As measured, CuAl (C2/m) has a volume of 14.03 Å³/atom (diffraction). At the DFT (LDA) level, hexagonal CuAl (space group P-6m2) shows a volume of 12.8 Å³/atom.
At the DFT-HSE06 level, In3AlSb3As (space group Pm) (remark: doubtful: the step to a band edge, which was taken from another method's bands, may not hold here) shows a theoretical band gap of 0.00 eV.
At the SCAN level, rhombohedral ordered In0.5Al0.5N (space group R-3m) shows a volume of 10.4 Å³/atom.
According to MACE-MPA-0 (machine-learned potential), hexagonal titanium aluminide (space group P-6m2) (-1% biaxial strain in the (0001) plane) has a lowest optical phonon at the zone centre (negative if imaginary) of 157.1 cm⁻¹.